Computed values

DFT-PBEsol run on ordered Sn0.25Ge0.25Si0.5O2 (Imm2, no. 44), biaxially strained by +1.2% in the (100) plane finished: longest distance from Ge to its first shell of neighbours = 1.950 Å, strain normal to the (100) plane = -0.476 %
rSCAN run on 2H-SiC (P63mc), +1.5% biaxial strain in the (0001) plane (remark: without LO-TO splitting) finished: top optical phonon = 835 cm-1; vs observed: unstrained SiC (3-layer polytype, F-43m): highest zone-centre phonon 795 cm⁻¹ (Raman)
DFT-PBE run on Si3C (R3m) finished: density of states at the Fermi level = 0.184 states/eV per atom, mean Fermi velocity = 6.759 10⁵ m/s
rigid-ion Morse (force field) run on GeSi3O8 (P2/m), +1% biaxial strain in the (001) plane finished: volume = 8.7 Å³/atom
DFT-PBEsol run on Ga2InO6Sc (R3, no. 146) finished: mean electron mass = 0.30 m_e
DFT (LDA) run on InSe, freestanding sheet finished: mean electron mass = 0.17 m_e
DFT-PBEsol run on ordered Ba0.5Ca0.5NbO3 (P4/mmm, no. 123), +1.5% uniaxial deformation along [100] finished: lattice constant c = 8.020 Å, density = 5.794 g/cm³, mean distance to the nearest neighbour = 2.168 Å, shortest distance from Ca to its first shell of neighbours = 2.774 Å, longest distance from Ca to its first shell of neighbours = 2.865 Å, mean transverse strain = -0.368 %
DFT-PBEsol run on PtSTe3Ti, freestanding sheet finished: density of states within about 0.2 eV of the Fermi level = 0.259 states/eV per atom
DFT-PBEsol run on Ti2MnOs (Fm-3m), at 6 GPa finished: net moment = 0.11 μB/atom
PET-OMat-S (machine-learned potential) run on AlGeIn (P63/mmc, no. 194) (remark: doubtful: it relaxed to a cell whose proportions differ from the given one's by over 8%) finished: bulk modulus = 37 GPa
vdW-DF-cx run on CrN6Nb4Ta (P3m1, no. 156), +1.6% uniaxial deformation along [11-20] finished: density of states within about 0.4 eV of the Fermi level = 0.303 states/eV per atom, energy relative to the unstrained cell = 4.268 meV/atom, uniaxial stress, positive in tension = 8.189 GPa
MACE-MPA-0+D3(BJ) (machine-learned potential) run on Li2NbO6Sb (R-3, no. 148) (remark: without LO-TO splitting) finished: top optical phonon = 822 cm-1